When a vanadium-for-Sr substitution in SrAl4O7 in C2/c (1 in 4) is calculated with HSE06, the calculated widest gap near the Fermi level is 3.700 eV, the calculated gap between filled and empty levels is 3.700 eV, the net spin moment of the cell is 3 μB and the largest spin moment on one atom is 2.538 μB. As measured, SrAl4O7 (C2/c) has an optical gap of 5.11 eV (powder, doped with 15% Dy3+, combustion synthesis, UV absorption).

When a Ru-for-Mg substitution in layered hexagonal MgMoN2 (1 in 8) is calculated with GW (G₀W₀@PBEsol), the calculated widest gap near the Fermi level is 0.888 eV and the calculated gap between filled and empty levels is 0.888 eV.

When neutral interstitial Ar in Li2BaCaP2 in P-3m1 (54-atom cell) is calculated with DD-r2SCANH, the calculated widest gap near the Fermi level is 1.664 eV and the calculated gap between filled and empty levels is 1.664 eV.

We ran r2SCAN-L on a neutral Zn self-interstitial in HgZn4S5 in I-4 (40-atom cell) and found that its calculated widest gap near the Fermi level is 1.177 eV and its calculated gap between filled and empty levels is 0.698 eV.

We ran r2SCAN+rVV10 on LaNi2O4 in I41/a and found that its calculated widest gap near the Fermi level is 0.267 eV and its calculated gap between filled and empty levels is 0.000 eV.

We ran HSE06 on a Rh-for-P substitution (site 1 of 5) in BeP2 in C2/c (1 in 16) and found that its calculated widest gap near the Fermi level is 1.403 eV and its calculated gap between filled and empty levels is 1.403 eV.

We ran HSEsol on a neutral N-on-C antisite in a sheet of CoC4N2H4Cl2 (26-atom cell) (remark: doubtful) and found that its calculated widest gap near the Fermi level is 1.808 eV and its calculated gap between filled and empty levels is 1.808 eV.

We ran r2SCAN on a F-for-O substitution (site 3 of 4) in lanarkite-type Pb2MoO5 (1 in 20) (remark: doubtful) and found that its calculated widest gap near the Fermi level is 1.881 eV. Measurements on undoped Pb2MoO5 (C2/m) find a band gap of 4.25 eV (single crystal, optical absorption edge).